DFT results

rhombohedral strontium plumbate (SrPbO3) (R-3c), at the lattice parameters of SrTiO3; AM05; calculated direct band gap: 1.421 eV; vs experiment: unstrained SrPbO3 (Pnma): band gap = 1.76 eV (optical)
cubic MnS4Zr2 (Fd-3m), spin-unpolarized; SCAN+rVV10; calculated bandgap: 0.00 eV
TaWSn2S8 (P3m1); r²SCAN+D3(BJ); volumetric mass density: 5.785 g/cm³; avg. NN distance rNN: 2.511 Å; cell length a: 3.404 Å; cell length c: 24.57 Å; ⟨d⟩ from the Sn site to its 6 NNs: 2.548 Å
monoclinic Al2As4Ba2Sr (C2/m); N12; heat of formation: -0.81 eV atom⁻¹
monoclinic C2H8N4O3 (P2_1/c), under 1.5 GPa pressure; optB86b-vdW (remark: doubtful); electron band mass: 2.26 m₀
tetragonal Ni4SbSn (P4mm), strained +3% in shear between [001] and [110]; r2SCAN; avg. NN distance rNN: 2.517 Å; smallest first-neighbour distance of nickel: 2.490 Å; largest Ni–ligand distance in the first coordination shell: 2.659 Å
trigonal Be2HgS2Te (P3m1); PET-OMAD-S (machine-learned potential) (remark: without LO-TO splitting); ω_max(Γ): 673 cm⁻¹
rhombohedral CoIrZr2 (R-3m); HSE06; heat of formation: -0.82 eV atom⁻¹
Ge3InO (Cmcm); r2SCAN; heat of formation: 0.02 eV atom⁻¹
Nb3B2 (P4/mbm), +2.4% biaxial strain in the (001) plane; PBEsol; average volume per atom: 12.8 A^3/atom
monoclinic AlCl6Sb (C2/m), biaxial ε∥ = +1%, (010) plane; rev-vdW-DF2; strain energy per atom: 0.013 meV/atom; direction-averaged in-plane stress σip (positive for tension): 0.099 GPa
CaCu (P63/mmc); HSEsol (remark: doubtful); density of states within about 0.2 eV of the Fermi energy: 0.416 states/eV per atom
trigonal AlBiGaN (P3m1), at the lattice parameters of GaAlNSb; PBEsol; density of states within about 0.2 eV of the Fermi energy: 0.454 states/eV per atom; average Fermi velocity: 5.641 10⁵ m/s
Cs2LiRhF6 (Fm-3m); PBEsol; calculated direct band gap: 1.774 eV
Hf3S2Se2Te2 (P3m1), +3.6% shear strain between [1-100] and [0001]; LDA; density of states within about 0.2 eV of the Fermi energy: 0.230 states/eV per atom
monoclinic MoN12WZr6 (Cm), +1% axial strain in the [010] direction; r2SCAN; largest Mo–ligand distance in the first coordination shell: 1.884 Å; average lateral strain: -0.218 %
tetragonal Ga4HfTi5 (P4/m); r2SCAN; volumetric mass density: 6.924 g/cm³; avg. NN distance rNN: 2.609 Å; cell length a: 7.135 Å; cell length c: 3.282 Å; ⟨d⟩ from the Ga site to its 9 NNs: 2.695 Å
orthorhombic Ba3Ni (Cmmm); PBEsol; average volume per atom: 45.3 A^3/atom
trigonal Cd4Hg2S5Se (P3m1); r2SCAN; electron band mass: 0.07 m₀
orthorhombic Au2HgSe4Si (Pmn2_1); EV93; calculated direct band gap: 0.958 eV
tetragonal AgCNi2Ru (P4/mmm), at the lattice parameters of MgRuNi2C; MACE-MPA-0 (machine-learned potential); elastic stiffness c44: 48.60 GPa; Poisson's ratio (Voigt–Reuss–Hill average): 0.340; polycrystalline longitudinal sound velocity: 5.612 km s⁻¹; transverse sound velocity vt of the polycrystalline aggregate: 2.765 km s⁻¹; Debye characteristic temperature from elastic data: 406.5 K
monoclinic Ag2Co2Ir3 (Cm), biaxial ε∥ = -1.6%, (001) plane; r2SCAN; magnetization M: 0.80 Bohr magnetons per atom
orthorhombic BaGa2InMg (F222); optB88-vdW; density of states within about 0.4 eV of the Fermi energy: 0.346 states/eV per atom
rhombohedral Al3Ga2InSb6 (R3); PBEsol; Debye characteristic temperature from elastic data: 251.5 K
orthorhombic BrCrI2 (Cmcm); optPBE-vdW (remark: not the ground state); hole effective mass mh* harmonically averaged over directions: 3.834 m₀; largest on-site spin moment: 2.986 Bohr magnetons; energy relative to the Ama2 phase: -3.43 meV/atom
Sc4LiCu2Zn (R-3m); PET-MAD-S 1.6 (machine-learned potential); heat of formation: -0.24 eV atom⁻¹
orthorhombic FeLi4P2 (Immm); MACE-MPA-0 (machine-learned potential); softest optical mode frequency at q = 0 (negative if unstable): 105.5 cm⁻¹
trigonal Ag2BaMgO8V2 (P-3), +1.6% axial strain in the [0001] direction; SCAN; calculated bandgap: 3.10 eV
monoclinic Al4AuNi7 (Pm); MACE-MPA-0 (machine-learned potential); softest optical mode frequency at q = 0 (negative if unstable): 68.96 cm⁻¹
orthorhombic CH4P2Te (P2_12_12), under 0.5 GPa pressure; LDA; average volume per atom: 14.3 A^3/atom
monoclinic Fe2Ni5Pd4Pt (Pm), biaxial ε∥ = +0.75%, (001) plane; PBEsol; average volume per atom: 12.6 A^3/atom
monoclinic C2H9N4O4P (Cc), under 1 GPa pressure; HSE06+BSE; Eb (lowest direct exciton): 2.639 eV; optical gap (lowest bright exciton): 4.982 eV; index of refraction at 589 nm (excitons included): 1.746